Calculated properties

formula	space group	case	method	remark	result	expt.
CsCl-type IrGa	Pm-3m	on the lattice of IrAl	PBE	doubtful: differences from other cells or methods may come from unequal k-meshes, smearings or other settings	B0 267 GPa	-
monoclinic InSe	C2/m	-	PET-OMAD-S+D3(BJ) (machine-learned potential)	without LO-TO splitting	top zone-centre optical mode 221 1/cm	InSe (gamma (layered), R3m): highest zone-centre phonon = 227 cm⁻¹ (Raman)
baddeleyite TiO₂	-	under biaxial strain of -1.5% in the (010) plane, other dimensions fixed	PBEsol	-	mean NN distance 1.918 angstrom; d_min(Ti–first shell) 1.880 angstrom; maximum first-shell bond length around titanium 2.120 angstrom	-
rhombohedral GeSiCSn	R3m	-	PET-OMAD-S (machine-learned potential)	-	average volume per atom 18.3 Å³ per atom	-
PtOTe	P3m1	-	PBEsol	-	electronic density of states near the Fermi level (within about 0.2 eV) 0.104 states/eV per atom	-
Ba2TiMoO6	P4/mmm	-	WC	-	electronic density of states near the Fermi level (within about 0.2 eV) 0.270 states/eV per atom	-
monoclinic PdPtGeSi	Pm	+1% equibiaxial strain in (010)	PBEsol	-	maximum first-shell bond length around palladium 3.071 angstrom; strain component in the direction normal to (010) -1.345 %	-
orthorhombic ordered AlP₀.₅As₀.₅	Pmn2₁	-	LDA	-	B0 81 GPa	-
tetragonal BaGeO₂S	P4/mmm	-	PBEsol	doubtful	electronic density of states near the Fermi level (within about 0.2 eV) 0.282 states/eV per atom	-
AlIn3As4	P-43m	-	PET-OMAD-S (machine-learned potential)	-	average volume per atom 26.8 Å³ per atom	-
LaAgSTe	P21/c	-	PBE	-	theoretical minimum direct band gap 0.707 eV	-
trigonal MnHgSeTe	P3m1	-	LDA	-	average volume per atom 27.7 Å³ per atom	-
tetragonal InSc₂YN₄	I4̄m2	+1.5% equibiaxial strain in (001)	r2SCAN	-	lowest optical-branch frequency at the BZ center (negative for an imaginary mode) 107.8 1/cm	-
sapphire (Al₂O₃)	-	pressure: 12 GPa	PBEsol	-	lattice constant a 4.706 angstrom; c lattice constant 12.81 angstrom; ρ_calc 4.135 g/cc; mean NN distance 1.834 angstrom; d_min(O–first shell) 1.834 angstrom; maximum first-shell bond length around oxygen 1.945 angstrom	Al2O3 (corundum, R-3c) at ambient pressure: density = 4 g/cm³ (ruby); Al2O3 (sapphire, R-3c) at ambient pressure: a = 4.758, c = 12.991 Å (298 K)
SrAgPO4	Cmcm	-	HSE06@PBE	-	theoretical minimum direct band gap 4.684 eV	-
YIn3N4	C2/m	-	PBE	-	average of the 6 shortest interatomic distances from the In site 2.373 angstrom	-